With LDA, we obtain for Ti₄SSe₄Te₃ (Pm, No. 6) a calculated bandgap energy of 0.00 eV. With PBE, we obtain for Ba2ZrTiO6 (Fm-3m) (at 5 GPa) (remark: doubtful) a hole effective mass mh* harmonically averaged over directions of 1.223 mₑ. With PBE, we obtain for SnZn₃MgO₆ (R3m, No. 160) (-1% [11̄00] uniaxial strain) an a-axis length of 3.362 Å, a c lattice constant of 41.12 Å, a density of 5.346 g/cc, an average nearest-neighbor distance ⟨dNN⟩ of 2.018 Å, a shortest Zn–X distance (X in the first shell) of 2.006 Å and a maximum first-shell Zn–neighbour separation r_max of 2.301 Å. With PBE, we obtain for KBiHf2O6 (Amm2) (+2.4% biaxial strain in the (001) plane) a maximum first-shell Bi–neighbour separation r_max of 2.493 Å and a strain perpendicular to the (001) plane of -1.926 %. Calculations on ZnSn₂Pb₃S₆ (P4mm, No. 99) with r2SCAN yield an average volume per atom of 25.0 A^3/atom. Calculations on MgSiAs2O8 (Amm2) with mBJ yield an electron effective mass m* of 0.51 mₑ. Calculations on InPd (Pm3̄m, No. 221) with PBE yield an average volume per atom of 18.1 A^3/atom. With r2SCAN, we obtain for GaInSc₂O₆ (R3, No. 146) (ε_biax = +1.5% in the (0001) plane, all other strains zero) a strain energy of 7.278 meV per atom and an average of the two in-plane principal stresses (tension taken as positive) of 6.916 GPa. Calculations on HfNbCr2Mo4 (P4/mmm) (+2% uniaxial strain along [001]) with r2SCAN (remark: doubtful: the average over energy may be far from the value at the Fermi level itself, and can even change the other way) yield an electronic density of states near the Fermi level (within about 0.2 eV) of 0.714 states/eV per atom. Calculations on NbMnAs₂ (P3̄m1, No. 164) (ε_biax = +2% in the (0001) plane, all other strains zero) with PBEsol yield an average nearest-neighbor distance ⟨dNN⟩ of 2.506 Å, a shortest Mn–X distance (X in the first shell) of 2.461 Å and a maximum first-shell Mn–neighbour separation r_max of 2.461 Å. With r2SCAN+rVV10, we obtain for ordered AlSe₀.₅S₀.₅ (P6̄m2, No. 187) (ε_biax = -2.25% in the (0001) plane, all other strains zero) a strain energy of 11.06 meV per atom and an average of the two in-plane principal stresses (tension taken as positive) of -3.463 GPa. Calculations on Al₂ZnNi₂Fe (Pm, No. 6) with PBE yield an average volume per atom of 12.0 A^3/atom. With r2SCAN, we obtain for a sheet of PbBi2Se4 (+3% uniaxial strain in its plane, at right angles to a shortest lattice vector, other dimensions held) a conduction band minimum below the vacuum level of 5.19 eV. With PBEsol, we obtain for SnGe₂N₄ (Imma, No. 74) an a-axis length of 6.010 Å, a b of 6.050 Å, a c lattice constant of 8.504 Å, a density of 6.873 g/cc, an average nearest-neighbor distance ⟨dNN⟩ of 1.961 Å and a shortest N–X distance (X in the first shell) of 1.888 Å. Calculations on TiVGeSi₃ (C2, No. 5) with PET-MAD-S 1.6 (machine-learned potential) yield a frequency of the lowest Γ-point optical mode (negative values denote imaginary frequencies) of 156.0 cm⁻¹. Calculations on ZnSiN₂ (R3m, No. 160) (at the lattice parameters of ZnGeN₂) with PBE yield an average nearest-neighbor distance ⟨dNN⟩ of 1.836 Å and a mean distance between the silicon site and the 4 closest atoms of 1.898 Å. Calculations on Hf2TiS6 (P-3m1) (on the lattice of Hf2TiSe6) with HSE06 yield a calculated bandgap energy of 1.39 eV. Calculations on Al₃Ga₄As₇ (Cm, No. 8) (Cm ordering, 43% unlike pairs) with MACE-MPA-0 (machine-learned potential) yield an E − E(Cm order, 48% unlike pairs) of 0.206 meV per atom. Calculations on HfGeO₄ (Pmn2₁, No. 31) (at p = 20 GPa) with PBE yield an average volume per atom of 10.3 A^3/atom. Measurements on HfGeO4 (I41/a) at ambient pressure find a volume of 10.34 Å³/atom (diffraction). Calculations on NbTa₆C₇ (R3̄m, No. 166) with PBE yield an electronic density of states near the Fermi level (within about 0.4 eV) of 0.310 states/eV per atom. With PBEsol, we obtain for ZrMoN2 (C2/m) (remark: doubtful: the average over energy may be far from the value at the Fermi level itself, and can even change the other way) an electronic density of states near the Fermi level (within about 0.4 eV) of 0.397 states/eV per atom. With RPBE, we obtain for GaBAsSb (Pmm2, No. 25) (+3% [100] uniaxial strain) (remark: doubtful) an electronic density of states near the Fermi level (within about 0.2 eV) of 0.047 states/eV per atom. Calculations on MgGeO3 (R3m) with rev-vdW-DF2 (remark: doubtful) yield an electronic density of states near the Fermi level (within about 0.2 eV) of 0.098 states/eV per atom. With r2SCAN, we obtain for InSb (P4/mmm, No. 123) an a-axis length of 3.069 Å, a c lattice constant of 12.27 Å, a density of 6.796 g/cc and an average nearest-neighbor distance ⟨dNN⟩ of 3.019 Å. In the lab, InSb (cubic, F-43m) shows a density of 5.775 g/cm³ (300 K).